1. Hf3N7Nb2Ta2 [R3m, #160]: PET-OMAD-S (machine-learned potential) (remark: without LO-TO splitting) highest zone-center phonon 597 cm⁻¹
2. Ba2O6PbSn [P4/mmm, #123]: r2SCAN meta-GGA (remark: doubtful: it includes the strain energy of another functional's geometry) formation energy -2.21 eV per atom
3. Al2Nb3Ta3 [Pmm2, #25]: r2SCAN meta-GGA formation energy -0.19 eV per atom
4. alpha-O8V2Zn3, (100)-plane biaxial strain: +0.8%: DFT (PBE) volume 11.7 Å³ per atom
5. AlCoMnNi [P4mm, #99], +0.75% shear, axes [110] and [001]: DFT (PBE) density of states within about 0.2 eV of the Fermi level 0.482 states/eV per atom, spin polarisation near the Fermi level 31.72 %, largest spin moment on one atom 3.089 μB
6. CuIn [P4/mmm]: DFT (PBE) (remark: without LO-TO splitting) highest zone-center phonon 134 cm⁻¹
7. CuNSr [P63/mmc, #194]: vdW-DF2 bulk modulus 75 GPa
8. SSeV, freestanding sheet: BLYP (remark: without LO-TO splitting) highest zone-center phonon 374 cm⁻¹
9. HfO4Zr [P-4m2, #115], (001)-plane biaxial strain: +1.6%: DFT (PBEsol) energy relative to the unstrained cell 9.627 meV/atom, mean in-plane stress, positive in tension 8.995 GPa
10. Ca2H3O6P [P-62m, #189], uniaxial [0001] strain of +3.6%: DFT (PBEsol) (remark: doubtful) hole mass (harmonic mean over directions) 4.195 m_e
11. GaIn3Se2Te2 [F222, #22], uniaxial [001] strain of -1%: r2SCAN meta-GGA lattice constant a 7.036 Å, lattice constant b 11.62 Å, lattice constant c 11.67 Å, density 5.761 g/cm³, mean distance to the nearest neighbour 2.890 Å, shortest distance from In to its first shell of neighbours 2.630 Å
12. MgSe2Zn [P3m1, #156], uniaxial [1-100] strain of -1%: MACE-MPA-0 (machine-learned potential) volume 25.4 Å³ per atom
13. CoGeTi [P-62m, #189], biaxially strained by +2.4% in the (11-20) plane, cell otherwise fixed: DFT (PBE) mean distance to the nearest neighbour 2.499 Å, shortest distance from Co to its first shell of neighbours 2.408 Å, longest distance from Co to its first shell of neighbours 3.066 Å
14. As2BaNi2 [C2/m, #12], (001)-plane biaxial strain: -2%: DFT (PBE) density of states within about 0.2 eV of the Fermi level 0.719 states/eV per atom, energy relative to the unstrained cell 6.534 meV/atom, mean in-plane stress, positive in tension -2.528 GPa
15. tetradymite-type Sb2SeTe2, uniaxial [0001] strain of +3.6%: PET-MAD-S 1.6+D3(BJ) (machine-learned potential) volume 31.8 Å³ per atom; vs measured: unstrained Sb2SeTe2 (R-3m): volume = 30.32 Å³/atom (302 K, diffraction)
16. cubic CaO3Sn, P = 1.5 GPa: DFT (PBEsol) electron effective mass 0.23 electron masses
17. AsAlO3 [R3m], at 4.5 GPa: DFT (PBE) change in volume -4.094 %
18. Ga5P4As [R3m], at 0.5 GPa: DFT (PBEsol) lattice constant a 3.872 Å, lattice constant c 47.41 Å, density 4.430 g/cm³, mean distance to the nearest neighbour 2.359 Å, shortest distance from As to its first shell of neighbours 2.400 Å, longest distance from As to its first shell of neighbours 2.439 Å
19. HfWSiPd [Pmmm], at 10 GPa: DFT (PBE) volume 15.4 Å³ per atom
20. rocksalt InSe [Fm-3m, #225]: PBE+D3(BJ) volume 24.8 Å³ per atom
21. AlGaIn2N4 [Pm, #6], (010)-plane biaxial strain: +2%: DFT (PBE) energy relative to the unstrained cell 9.909 meV/atom, mean in-plane stress, positive in tension 5.849 GPa
22. AgInMo2O8 [I-4]: DFT (PBE) lattice constant a 5.165 Å, lattice constant c 11.46 Å, density 5.893 g/cm³, mean distance to the nearest neighbour 1.897 Å
23. La5O9Y [P3m1, #156]: PBE0@PBE calculated smallest direct gap 6.537 eV
24. AgAu2Pd [P-6m2, #187], keeping the Au2AgIn lattice: DFT-LDA density of states within about 0.2 eV of the Fermi level 0.428 states/eV per atom, mean Fermi velocity 7.508 10⁵ m/s
25. C3Ru2 [P63/mmc, #194]: LAK (remark: doubtful: it includes the strain energy of another functional's geometry) formation energy 0.58 eV per atom
26. LiNbO3-type MgO3Si, uniaxial [0001] strain of +1.5%: DFT (PBEsol) volume 8.6 Å³ per atom; vs measured: unstrained MgO3Si (Pbca): volume = 10.41 Å³/atom (diffraction)
27. NaNbO3 [Amm2, #38]: WC (remark: doubtful) hole mass (harmonic mean over directions) 1.593 m_e
28. AlInN2 [P3m1, #156], uniaxial [0001] strain of -4.5%: WC volume 12.7 Å³ per atom
29. W3MoSe8 [P-6m2]: rVV10 calculated band gap 0.75 eV
30. TaWS4, sheet, +4.5% uniaxial strain along a shortest lattice vector: DFT (PBE) work function 5.85 eV
31. O2SnZn [I4mm, #107]: PBE+D3(BJ) density 5.521 g/cm³, mean distance to the nearest neighbour 2.108 Å, lattice constant a 3.821 Å, lattice constant c 8.901 Å, mean distance from the Zn site to its 4 nearest neighbours 2.094 Å
32. PtNiSi2 [Pmc21], +1.5% shear strain between [100] and [010]: DFT (PBEsol) density of states within about 0.2 eV of the Fermi level 0.233 states/eV per atom, energy relative to the unstrained cell 1.016 meV/atom, shear stress 1.627 GPa